{"formula": "Sn2NiAg5", "sg": "Pm", "case": "under biaxial strain of +3.6% in the (100) plane", "xc": "PET-OMat-S (machine-learned potential)", "volume [Å³ per atom]": 19.1}
{"formula": "MoSeTe", "sg": "P-6m2", "xc": "LDA", "hole mass (harmonic mean over directions) [m_e]": 0.756}
{"formula": "Al2Zr2O7", "sg": "C2/m", "xc": "LDA", "hole mass (harmonic mean over directions) [m_e]": 1.627}
{"formula": "GaSb3Se3Te3", "sg": "Cm", "xc": "PBE+D3(BJ)", "volume [Å³ per atom]": 27.4}
{"formula": "Al4In3P3As4", "sg": "R3m", "case": "uniaxial strain ε = +0.8% along [0001]", "xc": "GGA-PBEsol", "volume [Å³ per atom]": 24.0}
{"formula": "AlInPSb", "sg": "R3m", "case": "uniaxial strain ε = -1% along [11-20]", "xc": "GGA-PBE", "remark": "doubtful: the gap is so narrow that the bands may be crossed or inverted", "computed band gap [eV]": 0.02}
{"formula": "Al4PAsSb2", "sg": "Pm", "case": "fixed Ga4PAsSb2 cell", "xc": "GGA-PBE", "mean distance to the nearest neighbour [Å]": 2.492, "mean distance from the Al site to its 4 nearest neighbours [Å]": 2.569}
{"formula": "niobium arsenide", "sg": "I4_1md", "xc": "CHGNet 0.3.0 (machine-learned potential)", "volume [Å³ per atom]": 17.9, "experimental value": "volume = 17.39 Å³/atom (diffraction)"}
{"formula": "Al2Sc3N5", "sg": "R-3m", "xc": "GGA-PBE", "lattice constant a [Å]": 3.086, "lattice constant c [Å]": 37.49, "density [g/cm³]": 4.170, "mean distance to the nearest neighbour [Å]": 2.156, "shortest distance from Al to its first shell of neighbours [Å]": 2.112, "longest distance from Al to its first shell of neighbours [Å]": 2.113}
{"formula": "MoAgCsS4", "sg": "F-43m", "xc": "SCAN", "computed band gap [eV]": 2.05}
{"formula": "Cd3AsSb", "sg": "Cmme", "xc": "PET-MAD-S 1.6 (machine-learned potential)", "volume [Å³ per atom]": 27.9}
{"formula": "Ge3Si5", "sg": "P3m1", "case": "under biaxial strain of -1% in the (0001) plane", "xc": "GW (G0W0 from PBE)", "computed smallest direct gap [eV]": 1.351}